DFT results

strontium lanthanum gold silicide (SrLaAu2Si2) (space group P-6m2, hexagonal), no spin | DFT-r2SCAN | bulk modulus K: 79 GPa
UB2 (space group P6/mmm), no spin | DFT-r2SCAN | bulk modulus K: 214 GPa; vs expt.: UB2 (P6/mmm): bulk modulus 216 GPa
MgNiGa2 (space group Cmcm) | DFT-r2SCAN | bulk modulus K: 95 GPa
barium silver antimonide (BaAgSb) (space group P63/mmc, hexagonal) | DFT-r2SCAN | bulk modulus K: 43 GPa
uranium iron cobalt silicide (UFeCoSi2) (space group P4/nmm, tetragonal), no spin | DFT-r2SCAN | bulk modulus K: 193 GPa
VCrSb4 (space group P4/nbm) | DFT-r2SCAN | bulk modulus K: 55 GPa
CeThN2 (space group P4/nmm) | DFT-r2SCAN | bulk modulus K: 152 GPa
KGeBr3 (space group P213, cubic) | DFT-r2SCAN | bulk modulus K: 11 GPa
cubic perovskite CsCaF3 | DFT-r2SCAN | bulk modulus K: 55 GPa; vs expt.: bulk modulus 50.9 GPa (from measured elastic constants)
protactinium platinum silicide (PaPtSi) (space group I41md, tetragonal) | DFT-r2SCAN | bulk modulus K: 165 GPa
TiPdGe (space group Pnma) | DFT-r2SCAN | bulk modulus K: 165 GPa
lanthanum tungsten nitride (LaWN3) (space group R-3c, rhombohedral), no spin | DFT-r2SCAN | bulk modulus K: 247 GPa
Pd2Au2Sn5Bi3 intermetallic (space group P1, triclinic), no spin | DFT-r2SCAN | bulk modulus K: 74 GPa
GdFeNi5Si4 (space group Amm2) | DFT-r2SCAN | bulk modulus K: 172 GPa
Cu2V2O7 (space group Fdd2) | DFT-r2SCAN | bulk modulus K: 81 GPa; vs expt.: Cu2V2O7 (phase not stated): bulk modulus 64 GPa
TbNiGa2 intermetallic (space group Cmmm, orthorhombic) | DFT-PBE | bulk modulus K: 94 GPa